First-principles data

According to SevenNet-l3i5 (machine-learned potential), monoclinic Sn6S5Se (space group C2/m, no. 12) has a formation energy of -0.41 eV atom⁻¹. According to optB86b-vdW, monoclinic MgBe2Se2S (space group Cc, no. 9) has a formation energy of -1.07 eV atom⁻¹. At the PBEsol level, BeAg2I4 (space group I-42m) shows a formation energy of -0.53 eV atom⁻¹. At the SCAN+rVV10 level, triclinic In2Al3GaP6 (space group P1, no. 1) shows a formation energy of -0.55 eV atom⁻¹. At the HSE06 level, orthorhombic CdHg4Se3Te2 (space group Imm2, no. 44) shows a formation energy of -0.37 eV atom⁻¹. According to HSE06, rhombohedral B7P2Bi3Sb2 (space group R3m, no. 160) has a formation energy of 0.46 eV atom⁻¹. According to OFR2, AgNiP (space group P4/nmm) has a formation energy of -0.14 eV atom⁻¹. According to HSE06+D3(BJ), monoclinic ScSb3SeTe5 (space group Pm, no. 6) has a formation energy of -0.50 eV atom⁻¹. According to LDA, orthorhombic BaSr3H4As4 (space group Imm2, no. 44) has a formation energy of -0.71 eV atom⁻¹. According to SCAN+rVV10, famatinite Cu3SbS4 (space group I-42m, no. 121) (remark: doubtful: it includes the strain energy of another functional's geometry) has a formation energy of -0.33 eV atom⁻¹. Experimentally, it has a formation enthalpy of -0.321 eV/atom (powder, 298 K, EMF). At the PET-OMAD-S (machine-learned potential) level, HfTa2NbC4 (space group Pmmm) shows a formation energy of -0.78 eV atom⁻¹. At the HSE06 level, orthorhombic Eu4SSe2Te (space group Cmmm, no. 65) shows a formation energy of -2.18 eV atom⁻¹.